monoclinic SbSiTe3 (space group C2/m, #12) | HSE06+D3 | calculated least direct gap: 0.85 eV | density: 5.84 g/cm³ | energy above competing phases: 6 meV/atom [measured: SbSiTe3 (R-3): band gap = 0.6 eV (powder, optical absorption edge)]
orthorhombic BeF2 (beryllium fluoride) (space group Cmc21, #36) | HSE06 | calculated least direct gap: 10.97 eV
monoclinic GeSi8As7 (space group P2/m, #10) | HSE06 | calculated least direct gap: 1.35 eV
monoclinic Ag2NOF7 (space group P21, #4) | HSE06 | calculated least direct gap: 2.94 eV